PET-OMat-S (machine-learned potential) predicts that MoOS (space group F$\bar{4}$3m, No. 216) (sheared by +3.6% between the [001] and [110] axes) has a lowest q = 0 optical phonon frequency ν$_{opt}$ (minus sign if imaginary) of 295.8 cm-1.

PBE0 gives ScNaK$_2$F$_6$ (space group P4/mmm, No. 123) (P4/mmm site ordering, fraction of unlike pairs = 67%) (remark: doubtful: it includes the strain energy of another functional's geometry) an energy difference ΔE with respect to the Fm$\bar{3}$m ordered configuration of 59.37 meV atom⁻¹.

DFT (PBE) gives AlY$_2$InN$_4$ (space group P$\bar{4}$m2, No. 115) (+1% uniaxial deformation along [100], cell otherwise fixed) a theoretical E$_g$ (direct) of 0.811 eV.

DFT (PBE) predicts that Pt$_2$LaB (space group P6$_2$22, No. 180) has an a-axis lattice constant of 5.564 Å, a c lattice constant of 8.015 Å, a ρ$_{calc}$ of 12.52 g/cm³ and an average distance from each atom to its closest neighbor of 2.374 Å. In experiments on Pt2LaB (P6222), a = 5.522, c = 7.898 Å (diffraction).